Benchmark for La2CCl (R-3m)

Lattice constant a. Calculations give 3.867 Å with DFT-r2SCAN and 3.813 Å with DFT-PBEsol. Experiment gives 3.878 Å (diffraction).

Volume. Calculations give 23.56 Å³/atom with DFT-HSE06, 22.86 Å³/atom with AM05, 23.32 Å³/atom with r2SCAN+rVV10, 24 Å³/atom with BEEF-vdW, 23.27 Å³/atom with the RPA on the volume (on r2SCAN's orbitals), 23.68 Å³/atom with DFT-r2SCAN, 24.49 Å³/atom with LAK, 23.78 Å³/atom with DFT-PBE, 23.68 Å³/atom with SevenNet-l3i5 (machine-learned potential), 23.69 Å³/atom with MACE-MPA-0 (machine-learned potential), 23.58 Å³/atom with HSE03+SOC and 22.66 Å³/atom with DFT-PBEsol. Measurements give 23.54 Å³/atom (diffraction).

Lattice constant c. Calculations give 21.94 Å with DFT-r2SCAN and 21.59 Å with DFT-PBEsol. In the lab it is 21.691 Å (diffraction).